DFT results

rhombohedral Sb (space group R-3m), -0.5% biaxial strain in the (11-20) plane by r²SCAN (remark: without LO-TO splitting) → top optical phonon 157 cm⁻¹ [experimental value: unstrained Sb (rhombohedral beta-antimony, R-3m): highest zone-centre phonon = 150.1 cm⁻¹ (Raman microscopy)]
Sc2IrAg (space group P4/mmm) by GGA-PBEsol (remark: without LO-TO splitting) → top optical phonon 273 cm⁻¹
Cu<sub>2</sub>O<sub>5</sub>Sc<sub>2</sub>Se<sub>2</sub>Sr<sub>3</sub> (space group I4/mmm, #139) by GGA-PBEsol (remark: without LO-TO splitting) → top optical phonon 738 cm⁻¹
In<sub>2</sub>Te<sub>5</sub> (diindium pentatelluride) (space group I4/m, #87), biaxially strained by -3% in the (001) plane by HSE12s (remark: without LO-TO splitting) → top optical phonon 197 cm⁻¹
cotunnite-type PbBr2 (space group Pnma) by r²SCAN (remark: without LO-TO splitting) → top optical phonon 149 cm⁻¹
Ca2Au3Ga (space group Pmm2), on the lattice of Ba2Au3Ga by PET-OMat-S (machine-learned potential) (remark: without LO-TO splitting) → top optical phonon 143 cm⁻¹
Au<sub>2</sub>NiSc<sub>3</sub> (space group P4/mmm, #123) by GGA-PBEsol (remark: without LO-TO splitting) → top optical phonon 260 cm⁻¹
LaMg6Al2 (space group P4/mmm) by GGA-PBEsol (remark: without LO-TO splitting) → top optical phonon 368 cm⁻¹
Se (elemental selenium) (space group P3<sub>2</sub>21, #154) by rVV10 (remark: doubtful: it relaxed to a cell whose proportions differ from the given one's by over 8%; without LO-TO splitting) → top optical phonon 249 cm⁻¹ [experimental value: Se (trigonal, P3121): highest zone-centre phonon = 237 cm⁻¹ (A1 Raman)]
YSc3Al4Pb4 (space group Cm), on the lattice of YSc3Al4Ge4 by SevenNet-0 (machine-learned potential) (remark: without LO-TO splitting) → top optical phonon 380 cm⁻¹
Ga<sub>2</sub>La<sub>3</sub> (space group I4/mmm, #139) by HSEsol (remark: without LO-TO splitting) → top optical phonon 128 cm⁻¹
Mg<sub>2</sub>P<sub>4</sub>SiSn (space group I-4, #82) by MACE-MPA-0 (machine-learned potential) (remark: without LO-TO splitting) → top optical phonon 408 cm⁻¹
Cd<sub>2</sub>S<sub>3</sub>SeZn<sub>2</sub> (space group R3m, #160) by r²SCAN (remark: without LO-TO splitting) → top optical phonon 328 cm⁻¹
Se<sub>4</sub>SnTe (space group C2/m, #12) by rVV10 (remark: without LO-TO splitting) → top optical phonon 213 cm⁻¹
MgS<sub>2</sub> (space group Pnnm, #58) by HSE (remark: without LO-TO splitting) → top optical phonon 527 cm⁻¹
β-tungstic oxide (space group Pbcn, #60), uniaxial [100] strain of +1% by HSE (remark: without LO-TO splitting) → top optical phonon 1110 cm⁻¹
Ti6Al3C2N (space group Cm), +1.2% biaxial strain in the (010) plane by GGA-PBEsol (remark: without LO-TO splitting) → top optical phonon 695 cm⁻¹
L12 Rh<sub>3</sub>V, uniaxial [001] strain of +1.2% by HISS (remark: without LO-TO splitting) → top optical phonon 259 cm⁻¹
Mo<sub>3</sub>Pb (space group Pm-3n, #223) by r²SCAN (remark: without LO-TO splitting) → top optical phonon 213 cm⁻¹
AlIn<sub>3</sub>N<sub>3</sub>P (space group P3m1, #156) by MACE-MPA-0 (machine-learned potential) (remark: without LO-TO splitting) → top optical phonon 663 cm⁻¹
MgP<sub>4</sub> (magnesium tetraphosphide) (space group P2<sub>1</sub>/c, #14), pressure: 5 GPa by GGA-PBEsol (remark: without LO-TO splitting) → top optical phonon 497 cm⁻¹
O<sub>6</sub>Ru<sub>2</sub>Sr (space group P-31m, #162) by GAM (remark: without LO-TO splitting) → top optical phonon 616 cm⁻¹ [experimental value: highest zone-centre phonon = 632.5 cm⁻¹ (layered hexagonal, Ru honeycomb, powder, 300 K, polarized Raman)]
In<sub>2</sub>Te (space group R-3m, #166) by PET-MAD-S 1.6 (machine-learned potential) (remark: without LO-TO splitting) → top optical phonon 115 cm⁻¹
Au3In (space group Pmmn) by PET-MAD-S 1.6 (machine-learned potential) (remark: without LO-TO splitting) → top optical phonon 140 cm⁻¹
KNaBa2Br6 (space group R3), +1.5% biaxial strain in the (0001) plane by GGA-PBEsol (remark: without LO-TO splitting) → top optical phonon 130 cm⁻¹
YPd (space group Cmcm) by HSE (remark: without LO-TO splitting) → top optical phonon 167 cm⁻¹
Al<sub>2</sub>GaV<sub>3</sub>Zn<sub>6</sub> (space group C2/m, #12) by PET-OMat-S (machine-learned potential) (remark: without LO-TO splitting) → top optical phonon 322 cm⁻¹
FH<sub>4</sub>K<sub>5</sub> (space group R-3m, #166), [0001], [11-20] shear strain component = +1.2% by r²SCAN (remark: without LO-TO splitting) → top optical phonon 811 cm⁻¹
ClF<sub>3</sub>PdRb<sub>2</sub> (space group Amm2, #38), cell parameters taken from K<sub>2</sub>PdF<sub>3</sub>Cl by GGA-PBEsol (remark: without LO-TO splitting) → top optical phonon 526 cm⁻¹
SnPtSe4 (space group Imma) by r²SCAN (remark: without LO-TO splitting) → top optical phonon 230 cm⁻¹
HfNiPtZn (space group F-43m, #216) by GGA-PBEsol (remark: without LO-TO splitting) → top optical phonon 169 cm⁻¹
Pb<sub>4</sub>SSe<sub>2</sub>Te (space group P4/mmm, #123), (001)-plane biaxial strain: +1%, cell clamped out of plane by PET-MAD-S 1.6 (machine-learned potential) (remark: without LO-TO splitting) → top optical phonon 186 cm⁻¹